Computed values

Q: What does PET-OMAD-S (machine-learned potential) give for Ta2CP (P63/mmc) (remark: without LO-TO splitting)?
A: The highest zone-center phonon is 638 cm⁻¹.

Task: estimate the r2SCAN+D3(BJ) result for TaInCa2O6 (P4/mmm).
Answer: volume 13 Å³ per atom

Q: What does PBEsol+D3(BJ) give for SnSi7C8 (R3m) (remark: doubtful: it includes the strain energy of another functional's geometry)?
A: The formation energy is -0.1 eV per atom.

Task: estimate the DFT-LDA result for AlGa2YN4 (P2/m) (lattice fixed to that of YSc2AlN4).
Answer: mean distance to the nearest neighbour 2.116 Å and mean distance from the Ga site to its 6 nearest neighbours 2.213 Å

Q: What does DFT (PBE) give for rock-salt europium monoxide (remark: doubtful)?
A: The density of states within about 0.2 eV of the Fermi level is 0.722 states/eV per atom and the spin polarisation near the Fermi level is 83.64 %.

Q: What does DFT-LDA give for HfGe3O8 (I4/mmm) (lattice fixed to that of HfZr3O8) (remark: doubtful)?
A: The density of states within about 0.4 eV of the Fermi level is 0.139 states/eV per atom.

Task: estimate the AM05 result for fcc ruthenium.
Answer: volume 13 Å³ per atom
Measurements on Ru (P63/mmc) find a volume of 13.55 Å³/atom (diffraction).

Task: estimate the SevenNet-0 (machine-learned potential) result for rock-salt NbC (Fm-3m).
Answer: bulk modulus 295 GPa
In experiments on it, the bulk modulus is 300 GPa (ultrasonic).

Q: What does r2SCAN+rVV10 give for PtWS2Se2 (C2/m) (under an applied pressure of 2 GPa)?
A: The density of states within about 0.2 eV of the Fermi level is 0.424 states/eV per atom.

Task: estimate the DFT (PBEsol) result for Mg3SSeTe (Imm2).
Answer: shear modulus (Hill average) 14.05 GPa, Young's modulus (Hill average) 38.27 GPa, Poisson's ratio (Hill average) 0.362, longitudinal speed of sound in a polycrystal 4.514 km/s and transverse speed of sound in a polycrystal 2.098 km/s

Q: What does HSE06@PBE give for LaBN2 (P-1)?
A: The calculated smallest direct gap is 3.723 eV.

Task: estimate the HSE06@PBE result for 6H-silicon carbide.
Answer: calculated band gap 2.9 eV
As measured, SiC (P63mc) has a band gap of 3.02 eV (6H, 298 K).

Task: estimate the DFT (PBEsol) result for a 2D sheet of SnSeTe.
Answer: density of states within about 0.2 eV of the Fermi level 0.630 states/eV per atom

Q: What does DFT (PBEsol) give for Sr2SiMnO6 (P-3m1) (remark: not the ground state)?
A: The density is 4.975 g/cm³, the mean distance to the nearest neighbour is 1.986 Å, the lattice constant a is 5.390 Å, the lattice constant c is 4.700 Å and the mean distance from the Si site to its 6 nearest neighbours is 1.796 Å.

Q: What does HSE06 hybrid DFT give for InSi2VO8 (I-4m2)?
A: The calculated smallest direct gap is 2.601 eV.

Task: estimate the DFT (PBE) result for TaHfVC3 (P-3m1) (+1.6% axial strain in the [0001] direction).
Answer: volume 11 Å³ per atom

Q: What does GLLB-SC give for TiSi2O6 (C2) (+1.6% uniaxial strain along [010]) (remark: doubtful)?
A: The electron effective mass is 5.70 electron masses.

Q: What does RPBE give for HgCdTe2 (P-6m2) (under an applied pressure of 1 GPa) (remark: doubtful)?
A: The density of states within about 0.2 eV of the Fermi level is 0.223 states/eV per atom.

Task: estimate the GFN1-xTB (tight binding) result for Mo3WS3Se5 (P3m1) (-3.6% (0001) biaxial strain, out-of-plane dimension fixed) (remark: doubtful: it relaxed to a cell whose proportions differ from the given one's by over 8%).
Answer: electron effective mass 1.00 electron masses

Task: estimate the SevenNet-0 (machine-learned potential) result for titanium dioxide(B).
Answer: volume 12 Å³ per atom
In the lab, TiO2 (P42/mnm) shows a volume of 10.40 Å³/atom (diffraction).

Q: What does PET-OMAD-S+D3(BJ) (machine-learned potential) give for a 2D sheet of platinum diselenide (PtSe2) (+1% in-plane uniaxial strain perpendicular to the shortest lattice vector)?
A: The energy relative to the unstrained cell is 0.626 meV/atom and the uniaxial stress, positive in tension is 0.513 N/m.

Q: What does PBE+D3 give for SnGe3O8 (Immm)?
A: The hole mass (harmonic mean over directions) is 1.337 m_e.

Q: What does HSE06@PBE give for CuPt-ordered AlGaAs2 (-3% axial strain in the [1-100] direction)?
A: The calculated smallest direct gap is 1.278 eV.

Q: What does WC give for ZnMgO2 (Cm)?
A: The energy relative to the Cm order with 56% unlike pairs is 0.011 meV/atom.

Task: estimate the r2SCAN meta-GGA result for Ni2GeSi (Pmm2) (+1% uniaxial strain along [100]).
Answer: calculated band gap 0.0 eV

Task: estimate the DFT (PBE) result for Al2GaBN4 (I-4).
Answer: volume 10 Å³ per atom

Q: What does HSE06 hybrid DFT give for Ti2CaBaO6 (P4/mmm) ([110]–[001] shear strain: +3.6%)?
A: The calculated smallest direct gap is 3.560 eV.

Task: estimate the PBE+D3(BJ) result for HfSSe (P63mc).
Answer: formation energy -1.5 eV per atom

Q: What does SevenNet-0 (machine-learned potential) give for GaLi2BC2 (P-6m2)?
A: The elastic constant C11 is 210.3 GPa, the elastic constant C12 is 246.4 GPa, the elastic constant C13 is 16.35 GPa, the elastic constant C33 is 130.9 GPa and the elastic constant C44 is 35.84 GPa.

Q: What does SevenNet-l3i5 (machine-learned potential) give for LaCaNa3Se4 (P-43m)?
A: The shear modulus (Hill average) is 10.18 GPa, the Young's modulus (Hill average) is 27.94 GPa, the elastic constant C11 is 50.07 GPa, the elastic constant C12 is 29.91 GPa, the elastic constant C44 is 10.24 GPa and the Poisson's ratio (Hill average) is 0.373.

Task: estimate the GFN1-xTB (tight binding) result for SiSn (Pmma) (-1.5% biaxial strain in the (001) plane).
Answer: energy relative to the unstrained cell 3.026 meV/atom and mean in-plane stress, positive in tension -1.096 GPa

Task: estimate the DFT (PBE) result for Ni3PtGeSi3 (Pm).
Answer: volume 13 Å³ per atom